At the MACE-MPA-0 (machine-learned potential) level, NbAl4 (space group R-3m) shows a shear modulus (Hill average) of 26.30 GPa, a Young's modulus (Hill average) of 72.79 GPa, an elastic constant C11 of 132.5 GPa, an elastic constant C12 of 107.3 GPa, an elastic constant C13 of 69.87 GPa and an elastic constant C33 of 183.1 GPa. According to r2SCAN, pyroxene-type BiGaO₃ ((010) in-plane biaxial strain of +1.5%) has a volume of 14.2 Å³ per atom. According to PBEsol, ZrMo₂VSi₄ (space group Pmm2, orthorhombic) has an energy of formation of -0.34 eV per atom. At the r2SCAN level, D019 Sc₃In shows a volume of 23.2 Å³ per atom. In experiments on it, the volume is 23.13 Å³/atom (diffraction). According to HISS, hexagonal Pd2Ge (space group P-62m) (+1% biaxial strain in the (0001) plane) has a computed band gap of 0.00 eV. According to HSE06, AgGa₄AlS₈ (space group P4̄2m, tetragonal) has a computed band gap of 2.35 eV. According to MS1, BaSrCu₃O₅ (space group Amm2, orthorhombic) ((001) in-plane biaxial strain of -3%) has a computed band gap of 0.00 eV. According to PBEsol, Y₂AgAuS₄ (space group Pm, monoclinic) has a transverse speed of sound in a polycrystal of 1.428 km/s and an elastic Debye temperature of 170.8 K. According to r2SCAN, Y₂RuNi₃ (space group R3̄m, rhombohedral) has a volume of 15.7 Å³ per atom. At the TM level, MgCu₂B₂ (space group I4/mmm, tetragonal) shows an energy of formation of 0.11 eV per atom. According to PBEsol, RbBrCl₂ (space group R3̄m, rhombohedral) has a lattice constant a of 5.954 Å, a lattice constant c of 11.59 Å, a density of 3.307 g/cm³ and a mean distance to the nearest neighbour of 2.643 Å. According to HISS, Sr₂IrPtCN (space group F222, orthorhombic) has a computed band gap of 0.00 eV.